First-principles data

Ir2Si3S [P21] by HSEsol => calculated band gap 0.12 eV
RaMnO3 (radium manganese oxide) [P6_3/mmc, no. 194], temperature: 300 by r2SCAN => 4ph scattering rate Γ_4ph normalised by the total rate for heat-carrying modes at 300 K (BTE with r2SCAN force constants) 14.4 %, κ-weighted median phonon MFP (r2SCAN, BTE, 300 K) 42.2 nm
La2NiO4 (lanthanum nickel oxide) [I4/mmm, no. 139], temperature: 300 by Boltzmann equation in PET-MAD, on a structure that the potential relaxed and DFT didn't => MLIP-BTE ⟨κ_lat⟩ at 300 K 6.43 W/m·K, MLIP-BTE lattice thermal conductivity κL in the best-conducting direction at 300 K 8.55 W/m·K, min. principal κL (300 K, BTE, MLIP) 2.19 W/m·K, lattice thermal conductivity anisotropy ratio κ_max/κ_min at 300 K (BTE, machine-learned potential) 3.90, isotopically pure mean κL at 300 K (MLIP, BTE) 6.47 W/m·K, phonon ⟨Γ/ω⟩ at 300 K (MLIP, BTE) 3.45 %
AlHfTe3 (aluminum hafnium telluride) [R-3, no. 148], (0001) facet by r2SCAN => ionization potential 5.12 eV
TaNb4Cd5 [Amm2] by r2SCAN => resistivity ρ at 300 K 42.7 μΩ-cm
NKN (KNaNb2O6) [R3, no. 146] by r2SCAN => optical dielectric constant calculated with r2SCAN 4.83; vs experiment: KNaNb2O6 (alloy, Amm2): electronic permittivity 4.8 (99% dense, 295 K, oscillator fit to infrared reflectivity and THz spectra)
aluminium arsenite (AlAsO3) [R-3, no. 148] by HSE06 => calculated band gap 5.24 eV
V3B7O13I [F-43c, no. 219] by r²SCAN+U => theoretical density 4.07 g/cm³, E_compound − E_competing phases -15 meV/atom
SrRh2O4 [Pnma] by r2SCAN => mean atomic volume 11.5 A^3/atom
CsCuO (cesium copper oxide) [I4/mmm, no. 139], temperature: 300 by HSE06 => lattice contribution to the thermal conductivity at 300 K, maximum over all directions (Boltzmann transport, HSE06) 0.87 W/m·K, average lattice thermal conductivity without isotope scattering at 300 K from the Boltzmann transport equation using HSE06 0.84 W/m·K, four-phonon scattering fraction for heat-carrying phonons at 300 K (BTE, HSE06) 16.8 %, HSE06 BTE mean free path Λ50 at 50% thermal conductivity accumulation at 300 K 8.9 nm, HSE06 lattice thermal conductivity in the a direction at 300 K from the phonon BTE 0.83 W/m·K, bb component of the lattice thermal conductivity tensor at 300 K (BTE with HSE06 force constants) 0.83 W/m·K
Sc2SnTe (scandium tin telluride) [R-3m, no. 166], spin-orbit: if heavy by the Boltzmann equation for a metal (on r²SCAN's electron-phonon coupling, with PBEsol's spin-orbit correction) => phonon-limited electrical resistivity at 300 K (r2SCAN, including any spin-orbit correction) 25.45 μΩ-cm, r2SCAN electron-phonon resistivity at 300 K in the lowest-resistivity direction, including any SOC correction 25.04 μΩ-cm, resistivity along the most resistive direction divided by that along the least resistive (r²SCAN, any spin-orbit correction included) 1.05, electron mean free path λ at 300 K (r2SCAN, with any SOC correction) 18.8 nm, electron momentum relaxation time at 300 K (Drude model) 33.2 fs, 300 K resistivity of 8-nm-wide square nanowires from r2SCAN, corrected for spin-orbit interaction where applicable 81.5 μΩ-cm
orthorhombic silicon diarsenide, temperature: 300, bands: hse06, carriers: holes, doping: 19 by strained cells' levels (r²SCAN, without spin-orbit coupling) => hole deformation potential Ξh 3.0 eV
DyMoO3 (dysprosium molybdenum oxide) [Pnma, no. 62] by r²SCAN+U => modulus of rigidity 72 GPa, tensile modulus 191 GPa
Sc5O7 [C2/m] by r2SCAN => B0 193 GPa
barium thorium oxide (BaThO3) [R-3c, no. 167], gap: G0W0 by the Bethe-Salpeter equation (on r²SCAN's bands) => Eb^BSE (lowest singlet exciton) 0.319 eV, energy of the first non-dark singlet exciton relative to the lowest singlet 0.000 meV
Na2TaNbO4 (sodium tantalum niobium oxide) [P-3m1, no. 164] by HSE06 => calculated band gap 2.08 eV
lithium superoxide (LiO2) [Cccm, no. 66] by r2SCAN (remark: without LO-TO splitting) => top zone-centre optical mode 1254 cm^-1
Hf3ZrC4 (hafnium zirconium carbide) [R-3m, no. 166], start: r²SCAN by G₀W₀@r²SCAN => G0W0 electron lifetime at 2 eV 15.9 fs, G0W0 electron inelastic scattering length at 2 eV 15.2 nm, G0W0 quasiparticle lifetime of holes 2 eV below the Fermi level 14.6 fs, G0W0 hole inelastic mean free path at 2 eV 7.9 nm, G0W0 electron inelastic scattering length at 5 eV 2.8 nm
Dy11Mn12C18 (dysprosium manganese carbide) [I-43m, no. 217] by r2SCAN => modulus of rigidity 99 GPa, tensile modulus 244 GPa
AgGeSbSe3 [P3_1, no. 144] by r2SCAN => theoretical density 5.82 g/cm³, cohesive energy 3.03 eV per atom
intermetallic Re8RuOs [Pm, no. 6] by r2SCAN => modulus of rigidity 202 GPa, tensile modulus 515 GPa
GaV3O6F2 [Pmm2] by r²SCAN+U => B0 177 GPa
intermetallic Cs2Ag3 [P-3m1, no. 164], spin-orbit: if heavy by r2SCAN => logarithmic average phonon frequency ω_log in r2SCAN, including any spin-orbit correction 3.7 meV, clean-limit λL (r2SCAN, SOC-corrected where applicable) 61 nm, clean-limit coherence length (r2SCAN, with any SOC correction) 1683 nm, λ⟨ω²⟩ (r2SCAN, with any SOC correction) 15 meV²
BaSnF6 [R-3] by HSE06 => calculated direct band gap 7.85 eV